Calculated properties

formula, space group, case, functional, atomic volume [Å^3/atom], measured
Ru4Zn3NiP4, P-43m, -, BEEF-vdW, 14.4, -
tetragonal intermetallic Ir2RhZn, I-4m2, -, LDA, 13.5, -
tetragonal beryllium silver tin sulfide BeAg2SnS4, I-42m, -, PET-OMAD-S (machine-learned potential), 20.5, -
trigonal Rb3ClBr2, P-3m1, -, MACE-MPA-0 (machine-learned potential), 40.7, -
monoclinic zinc tantalum niobium nitride Zn4TaNbN6, C2, -, r2SCAN+rVV10, 12.3, -
Al4AuCu, I422, -, PBEsol, 15.9, -
orthorhombic intermetallic HfNb, Cmmm, -, PET-OMAD-S (machine-learned potential), 19.2, -
rhombohedral SiSn, R-3m, uniaxial strain ε = -0.5% along [0001], r2SCAN, 27.0, -
face-centered cubic Pd, -, uniaxial strain ε = -1.6% along [111], EAM (force field), 14.7, unstrained Pd (Fm-3m): volume 14.71 Å³/atom (diffraction)
rhombohedral double perovskite Ba2BiTaO6, -, (10-10) plane strained biaxially by +2%, PBEsol, 15.7, -
Ca2RuRhGe2, P-4m2, -, revTPSS, 20.0, -
rhombohedral tantalum carbide Ta3C2, R-3c, -, PET-OMAD-S (machine-learned potential), 12.6, -
wurtzite InN, P63mc, uniaxial strain ε = -0.8% along [11-20], r2SCAN, 15.5, unstrained InN (P63mc): volume 15.39 Å³/atom (diffraction)
rhombohedral silver indium selenide AgInSe2, R-3m, uniaxial strain ε = +0.75% along [1-100], r2SCAN+rVV10, 22.2, unstrained AgInSe2 (I-42d): volume 27.00 Å³/atom (diffraction)
monoclinic scandium indium gallium nitride Sc2In2GaN5, C2/m, -, r2SCAN, 11.5, -
monoclinic cadmium mercury selenide CdHgSe2, Cm, -, optB86b-vdW, 29.5, -